DFT results

1. BaSrCrNbO6 (space group F-43m): PBEsol+U (remark: not the ground state) volume 12.6 Å³ per atom
2. SrPdF6 (space group R-3m): DFT-r2SCAN volume 13.1 Å³ per atom
3. Ta3Te2 (space group I4/mmm): r2SCAN+D3(BJ) volume 22.2 Å³ per atom
4. VRhNi2 (space group P4/mmm): DFT-r2SCAN volume 11.8 Å³ per atom
5. In5AlP6 (space group R3): DFT-HSE06 volume 24.7 Å³ per atom
6. Sc2BiSbSe6 (space group Cm): SevenNet-0+D3(BJ) (machine-learned potential) volume 25.3 Å³ per atom
7. FrNa2Li2CuP2 (space group C2/m): PET-MAD-S 1.6 (machine-learned potential) volume 25.9 Å³ per atom
8. Co2Pt3NiCuAu (space group P-1): MACE-MPA-0 (machine-learned potential) volume 14.0 Å³ per atom
9. Ni10As2TeSe3 (space group Amm2): rev-vdW-DF2 volume 15.0 Å³ per atom
10. NaLi3Cu2As2 (space group Pm): PET-MAD-S 1.6 (machine-learned potential) volume 17.1 Å³ per atom
11. Hf4Bi5Sb3 (space group Fmm2): r2SCAN+SOC volume 25.9 Å³ per atom
12. LiH2N (space group C2/c): r2SCAN+D3(BJ) volume 7.9 Å³ per atom [measured: LiH2N (I-4): volume = 8.15 Å³/atom (diffraction)]